CdMgTe2 in P3m1, (0001)-plane biaxial strain: -0.75% | r2SCAN | theoretical energy band gap 1.93 eV
HfNb3O8 in Pmmm | vdW-DF-C09 | electronic DOS in a window of about ±0.4 eV centered on the Fermi energy 0.449 states/eV per atom
cubic perovskite PbSnO3 in Pm-3m | PBEsol | mean atomic volume 13.8 Å³ per atom; vs lab value: PbSnO3 (Fd-3m): volume = 15.39 Å³/atom (diffraction)
fcc Co | r2SCAN | electronic DOS in a window of about ±0.2 eV centered on the Fermi energy 0.645 states/eV per atom | mean Fermi velocity ⟨vF⟩ 5.393 10⁵ m/s | near-EF spin polarization -60.78 % | largest local spin magnetic moment μ_spin 1.870 Bohr magnetons; vs lab value: Co (cubic close-packed (fcc), nanocrystalline, Fm-3m): ordered moment = 1.8 μB (film, 21.6 nm, for Co, 300 K, SQUID magnetometry)
1T-PtSe2 | rev-vdW-DF2 | E_f -0.36 eV per atom
GaInSe2, isolated sheet | LDA (remark: doubtful) | VBM depth below vacuum 6.06 eV
Ge2O6Sn in C222 | PBEsol (remark: without LO-TO splitting) | highest optical phonon frequency at Γ 999 cm-1
SnGeO3 in Amm2 | LDA | lattice constant a 3.926 Å | lattice parameter b 5.730 Å | lattice parameter c 5.777 Å | mass density 6.115 g/cm^3 | mean nearest-neighbour distance 1.954 Å